Task: estimate the HSE06+D3 result for MgGeO3 [P21/m] (+3% uniaxial strain along [010]).
Answer: lattice constant a 5.508 Å, lattice constant b 3.064 Å, lattice constant c 7.430 Å, density 3.888 g/cm³, mean distance to the nearest neighbour 1.793 Å and shortest distance from Ge to its first shell of neighbours 1.719 Å
Experimentally, unstrained MgGeO3 (ilmenite, R-3) has a density of 4.97 g/cm³.

Q: What does r²SCAN+D3(BJ) give for CdAl2SnO6 [P-3m1] (+1% biaxial strain in the (0001) plane)?
A: The lattice constant a is 3.187 Å, the lattice constant c is 12.99 Å, the density is 5.537 g/cm³, the mean distance to the nearest neighbour is 1.910 Å, the shortest distance from Al to its first shell of neighbours is 1.696 Å and the longest distance from Al to its first shell of neighbours is 1.897 Å.

Task: estimate the r²SCAN result for pyrite-type platinum(IV) oxide (+1.2% equibiaxial strain in (111)).
Answer: lattice constant a 4.960 Å, density 12.37 g/cm³, mean distance to the nearest neighbour 2.021 Å, shortest distance from O to its first shell of neighbours 2.016 Å, longest distance from O to its first shell of neighbours 2.039 Å and strain normal to the (111) plane -0.760 %
Experiment gives unstrained PtO2 (phase not stated) a density of 10200 kg/m³ (298 K).

Q: What does GGA-PBEsol give for GaN2Sc [#156] (3 GPa)?
A: The lattice constant a is 3.343 Å, the lattice constant c is 5.187 Å, the density is 4.720 g/cm³, the mean distance to the nearest neighbour is 1.973 Å, the shortest distance from Ga to its first shell of neighbours is 1.934 Å and the longest distance from Ga to its first shell of neighbours is 2.000 Å.

Q: What does GGA-PBEsol give for Ge2In2S7 [#12] (remark: doubtful)?
A: The lattice constant a is 8.572 Å, the lattice constant b is 10.49 Å and the β of the conventional cell is 106.7 °.

Q: What does r²SCAN give for Ag2GeHgS2Te2 [#42]?
A: The lattice constant a is 8.461 Å, the lattice constant b is 8.780 Å, the lattice constant c is 11.92 Å, the density is 6.062 g/cm³ and the mean distance to the nearest neighbour is 2.468 Å.

Q: What does r²SCAN+D3(BJ) give for C6H3Cl2NO2 [#11] (4 GPa)?
A: The lattice constant a is 3.487 Å, the lattice constant b is 13.02 Å, the lattice constant c is 6.502 Å, the density is 2.179 g/cm³, the mean distance to the nearest neighbour is 1.266 Å and the shortest distance from O to its first shell of neighbours is 1.226 Å.
Experiment gives C6H3Cl2NO2 (P21/m) a = 3.812, b = 13.645, c = 6.898 Å (single crystal, 100 K, single-crystal X-ray diffraction, on the paper's own axes).

Q: What does r²SCAN+D3(BJ) give for β-indium monoselenide (-2% equibiaxial strain in (0001))?
A: The lattice constant a is 3.941 Å, the lattice constant c is 17.18 Å, the density is 5.572 g/cm³, the mean distance to the nearest neighbour is 2.626 Å, the shortest distance from In to its first shell of neighbours is 2.626 Å and the longest distance from In to its first shell of neighbours is 2.782 Å.
When unstrained InSe (P63/mmc) is measured, a = 4, c = 16.62 Å (powder, X-ray diffraction). When unstrained InSe (hexagonal, P63/mmc) is measured, the density is 5.55 g/cm³.

Task: estimate the HSE result for InMg2N4Sb [#31].
Answer: lattice constant a 6.821 Å, lattice constant b 5.937 Å, lattice constant c 5.474 Å, density 5.112 g/cm³ and mean distance to the nearest neighbour 2.032 Å

Q: What does r²SCAN give for TaRuCo [P63/mmc]?
A: The lattice constant a is 4.228 Å, the lattice constant c is 5.289 Å, the density is 13.83 g/cm³ and the mean distance to the nearest neighbour is 2.509 Å.

Q: What does r²SCAN give for N5TiV2Zr2 [#160]?
A: The lattice constant a is 3.092 Å, the lattice constant c is 36.98 Å, the density is 6.545 g/cm³, the mean distance to the nearest neighbour is 2.144 Å, the shortest distance from V to its first shell of neighbours is 2.111 Å and the longest distance from V to its first shell of neighbours is 2.133 Å.

Q: What does r²SCAN give for ZrTiO4 (zirconium titanate) [#166]?
A: The lattice constant a is 3.529 Å, the lattice constant c is 16.90 Å, the density is 5.551 g/cm³ and the mean distance to the nearest neighbour is 2.098 Å.
As measured, ZrTiO4 (orthorhombic, Pbcn) has a density of 5.15 g/cm³ (theoretical density from unit cell).

Q: What does HSE06+D3 give for β-krypton difluoride?
A: The lattice constant a is 4.651 Å, the lattice constant c is 5.851 Å, the density is 3.196 g/cm³, the mean distance to the nearest neighbour is 1.878 Å, the shortest distance from Kr to its first shell of neighbours is 1.878 Å and the longest distance from Kr to its first shell of neighbours is 1.878 Å.
As measured, it has a = 4.585, c = 5.827 Å (193 K). As measured, KrF2 (tetragonal) has a density of 3.24 g/cm³ (298 K).

Q: What does HSE give for BiPbRb [#186] (+3% equibiaxial strain in (11-20))?
A: The lattice constant a is 4.795 Å, the lattice constant c is 13.85 Å, the density is 6.195 g/cm³, the mean distance to the nearest neighbour is 3.307 Å, the shortest distance from Bi to its first shell of neighbours is 3.082 Å and the longest distance from Bi to its first shell of neighbours is 3.130 Å.

Task: estimate the rVV10 result for C6H9N3O2 [#4].
Answer: lattice constant a 5.134 Å, lattice constant c 9.509 Å, density 1.488 g/cm³, mean distance to the nearest neighbour 1.131 Å and β of the conventional cell 96.08 °
When it is measured, a = 5.165, b = 7.232, c = 9.496 Å (single crystal, 5 K, single-crystal X-ray diffraction, on the paper's own axes).

Task: estimate the GGA-PBEsol result for AgNiS2 [#194].
Answer: lattice constant a 3.321 Å, lattice constant c 14.13 Å, density 5.674 g/cm³ and mean distance to the nearest neighbour 2.277 Å